First-principles data

TeO₂ [Ima2, #46] by GW (G₀W₀@r2SCAN) → calculated electronic band gap 4.51 eV [expt.: TeO2 (P41212): optical gap = 3.69 eV (from a Tauc plot for an indirect gap, at room temperature, by diffuse reflectance, on a powder)]
Ta₂Co₂In [P4/mbm, #127] by r²SCAN → mean imaginary part of the interband dielectric function from 800 to 2500 nm 35
C₂₀H₂₄N₄O₈ [P1̄, #2] by r2SCAN+rVV10 → first-neighbor distance r(H–N) 1.02 Å, first-neighbor distance r(H–O) 1.02 Å, first-neighbor distance r(C–H) 1.08 Å, first-neighbor distance r(C–O) 1.22 Å, first-neighbor distance r(C–N) 1.32 Å, minimum C–C interatomic distance 1.33 Å
LiAcNH [P4/nmm, #129] by HSE → calculated electronic band gap 1.34 eV
Pd₄Pt₂In [C2/m, #12] by r²SCAN → unscreened plasma frequency 3.81 eV, square root of the mean-square Fermi velocity 3.30 ×10⁵ m/s, ρλ 13.2 ×10⁻¹⁶ Ω m², lowest free-carrier plasma energy 3.62 eV, ħω_p (max) 4.00 eV, best-axis ρλ 11.2 ×10⁻¹⁶ Ω m²
Tb4SiBr6 [Pbam] by r2SCAN+rVV10 → real dielectric function ε1(633 nm) 10, imaginary dielectric function ε2(633 nm) 2.2
SrRh(BO3)2 [R-3] by r²SCAN → Rh 4d electron count per atom (filled states) 7.0, occupied Rh 4d band center relative to the Fermi level -2.93 eV, B 2p electron count per atom (filled states) 1.0, occupied B 2p band center relative to the Fermi level -5.30 eV, O 2p electron count per atom (filled states) 4.9, occupied O 2p band center relative to the Fermi level -3.77 eV
Sc₃GeTe₂ [Fddd, #70] by r²SCAN → maximum ρλ over the transport axes 28.9 ×10⁻¹⁶ Ω m²
Ba₃CdPtO₆ [R3̄c, #167] by r2SCAN + SOC → spin-splitting energy ΔE (VB) 0.00 meV, k-linear spin-splitting coefficient of the valence band 0.00 eV Å, spin splitting ΔCB 0.00 meV, k-linear conduction-band spin-splitting coefficient 0.00 eV Å
ordered SrNiAs₀.₅P₀.₅ [P6̄m2, #187] by r²SCAN → volume per atom 20.7 A^3/atom
Ba3NiSn4 [Pmmn] by r²SCAN → L* 70, a* coordinate in CIELAB color space 2, b* value -6, chroma in the CIE L*a*b* colour space 6
BaAu₂SbAs [P2₁/m, #11] by HSE → calculated band gap with SOC 0.00 eV
CsTi₃O(PO₄)(P₂O₇)₂ [Cm, #8] by r²SCAN → O 2p electron count per atom (filled states) 5.0, mean energy of the filled oxygen 2p states measured from the valence band edge -2.83 eV
Y₂MnHfO₆ [P2₁/c, #14] by r2SCAN+U → magnitude of the Mn spin magnetic moment with spin-orbit coupling 4.19 μ_B
Pd₂IrTe₆ [P3̄1m, #162] by r2SCAN+rVV10 → Pd 4d electron count per atom (filled states) 9.1, occupied Pd 4d band center relative to the Fermi level -3.76 eV, Ir 5d electron count per atom (filled states) 8.1, occupied Ir 5d band center relative to the Fermi level -2.98 eV, Te 5s electron count per atom (filled states) 1.9, occupied Te 5s band center relative to the Fermi level -11.66 eV
Ho₃CrB₇ [Cmcm, #63] by r²SCAN → Ho 5d electron count per atom (filled states) 2.1, occupied Ho 5d band center relative to the Fermi level -3.10 eV, Cr 3d electron count per atom (filled states) 4.9, occupied Cr 3d band center relative to the Fermi level -2.17 eV, B 2p electron count per atom (filled states) 2.5, occupied B 2p band center relative to the Fermi level -3.59 eV
BiAlO3 [R3m] by HSE → calculated lowest direct bandgap 4.16 eV, calculated band gap with SOC 3.70 eV, calculated lowest direct bandgap including spin-orbit interaction 3.79 eV
Bi₂MnGeS₆ [R3, #146] by r²SCAN → mean Bader basin volume V_Bader of Bi 23.1 Å^3, mean Bader basin volume V_Bader of Mn 11.4 Å^3, mean Bader basin volume V_Bader of Ge 11.8 Å^3, mean Bader basin volume V_Bader of S 25.9 Å^3
Y4BeI5 [C2/m] by r2SCAN+rVV10 → density of states at the Fermi level 0.31 per eV per atom
BiSnF₅ [Cm, #8] by r²SCAN → K/μ 1.85, longitudinal sound velocity 2.60 km s⁻¹, vt 1.46 km s⁻¹, average sound velocity 1.62 km s⁻¹, Debye temperature (ΘD) 194 K, minimum phonon thermal conductivity 0.49 W m-1 K-1
Ag₃NpCl₇ [Cm, #8] by r2SCAN+U → total magnetic moment per atom 0.00 μB/atom
Zn2MnTaO6 [P1] by r2SCAN+U → total magnetic moment per atom 0.00 μB/atom
Sc(NH₃)(NH₂)F₂ [P2₁/c, #14] by r²SCAN → r2SCAN band gap before spin-orbit correction 5.45 eV
SrAgIn₃ [I4mm, #107] by r²SCAN → reflectivity at 450 nm 60 %, reflectivity at 550 nm 56 %, reflectivity at 633 nm 61 %, reflectivity at 650 nm 62 %